With PBEsol, we obtain for osbornite (TiN) (5 GPa) a theoretical band gap of 0.00 eV. As measured, TiN (rock-salt (B1), Fm-3m) at ambient pressure has a band gap of 0 eV (a metal, no gap).

Calculations on zinc-blende CdS (+2% biaxial strain parallel to (111)) with Stillinger-Weber (force field) yield an energy relative to the unstrained cell of 8.295 meV/atom and a mean in-plane stress, positive in tension of 2.601 GPa.

Calculations on cubic SrF₂ in Fm3̄m with r2SCAN yield an electron effective mass of 0.53 m_e.

With PET-OMAD-S (machine-learned potential), we obtain for YTaS4 in P2/c a bulk modulus of 78 GPa.

Calculations on LiMgPdSn in F-43m with PBEsol yield an elastic constant C44 of 69.79 GPa, a Poisson's ratio (Hill average) of 0.286, a longitudinal speed of sound in a polycrystal of 4.655 km/s, a transverse speed of sound in a polycrystal of 2.548 km/s and an elastic Debye temperature of 331.6 K.

With PET-OMat-S (machine-learned potential), we obtain for Ruddlesden-Popper Ba₂SnO₄ in I4/mmm (under uniaxial strain of -0.8% in the [001] direction) a mean lattice thermal conductivity at 300 K of 4.045 W/(m K), a lattice thermal conductivity across the c axis at 300 K of 4.575 W/(m K), a lattice thermal conductivity along the c axis at 300 K of 2.983 W/(m K) and a mean lattice thermal conductivity at 300 K with a single isotope of each element of 4.058 W/(m K).

Calculations on Be1 S2 Zn1 in P3m1 (+3% biaxial strain parallel to (0001)) with PBE yield a volume of 18.1 Å³/atom.

With PBEsol, we obtain for Ag1 Cl1 in P6₃mc a density of 4.663 g/cm³, a mean distance to the nearest neighbour of 2.545 Å, a lattice constant a of 4.198 Å, a lattice constant c of 6.687 Å and a shortest distance from Ag to another atom of 2.545 Å. Experiment gives Ag1 Cl1 (chlorargyrite, rock salt, Fm-3m) a density of 5.571 g/cm³ (299 K, X-ray diffraction).

With PBE, we obtain for NaCl-type NaBr a volume of 27.5 Å³/atom. As measured, it has a volume of 26.64 Å³/atom (diffraction).

Calculations on Co2 P1 in Fm3̄m with PBE yield a lowest optical phonon at the zone centre (negative if imaginary) of 295.7 cm⁻¹.

With PET-OMat-S (machine-learned potential), we obtain for B2 P1 Sb1 in P4̄m2 a volume of 14.8 Å³/atom.

Calculations on Ag1 Al3 in P6₃/mmc with r2SCAN yield a volume of 17.9 Å³/atom.